Calculated properties

Compound, Symmetry, Functional, Remark, Calculated minimum direct band gap [eV], observed
RbIF4, I4/mcm, HSE, -, 4.59, -
chalcopyrite copper iron sulfide, -, HSE, -, 1.70, "CuFeS2 (I-42d): smallest direct gap = 0.76 eV (film, spectroscopic ellipsometry)"
rhombohedral Na2SiTeO6, R3, r²SCAN, -, 4.27, -
Rb2CaMgCl6, I4/m, HSE, -, 6.71, -
monoclinic NaScMo2O8, C2/c, r²SCAN, -, 4.15, -
tetragonal Sn2TeO7, I-42d, HSE, -, 2.50, -
cubic potassium hexachlorostannate, -, HSE, -, 3.72, -
orthorhombic PbThSe3, Pnma, HSE, -, 1.98, -
Sr3O(CO4), Pnma, HSE, -, 6.39, -
pyrochlore cadmium pyroantimonate, -, HSE, -, 2.44, -
monoclinic Ba2P7I, P21/m, HSE, -, 1.92, -
CuBS2, I-42d, HSE, -, 2.74, "optical gap = 3.61 eV (at an unstated temperature, by diffuse reflectance, on a powder)"
tetragonal titanium nitride fluoride, I41md, HSE, -, 3.33, -
orthorhombic indium vanadate, Cmcm, HSE, -, 4.70, -
orthorhombic Cs3SbO4, Pmmn, r²SCAN, -, 3.53, -
CsCuO, Cmcm, HSE, -, 2.22, -
BaIn2O4, Pnma, HSE, -, 3.56, "BaIn2O4 (monoclinic, P21/c): band gap = 2.8 eV (powder, diffuse reflectance)"
orthorhombic BaCuN, Cmcm, HSE, -, 0.34, -
monoclinic La2CdSe4, P2/c, r2SCAN+rVV10, -, 2.63, -
Cd3SiO5, P4/nmm, HSE, -, 2.54, -
CaPbCl4, C2/m, HSE, -, 4.79, -
tetragonal Zn5TeSe4, I-4m2, HSE, -, 2.13, -
tetragonal KPmF4, P4/mmm, HSE, 4f levels left out, 9.31, -
tetragonal SnBr2F2, P4/mmm, HSE, -, 2.52, -
tetragonal sodium orthovanadate, P-421c, HSE, -, 5.21, -
monoclinic PbSbF9, C2/c, HSE, -, 2.32, -
trigonal HfSnGeO6, P312, HSE, -, 5.41, -
orthorhombic Pb2CdF6, Immm, HSE, -, 5.50, -
RuMo2Se4, P-1, r2SCAN+rVV10, -, 0.55, "RuMo2Se4 (Chevrel phase, R-3): band gap = 1.3 eV"
tetragonal BaIn2Te4, P4/nbm, HSE, -, 1.55, -
antifluorite lithium telluride, -, HSE, -, 3.98, -
PbThF8, Pc, HSE, -, 4.42, -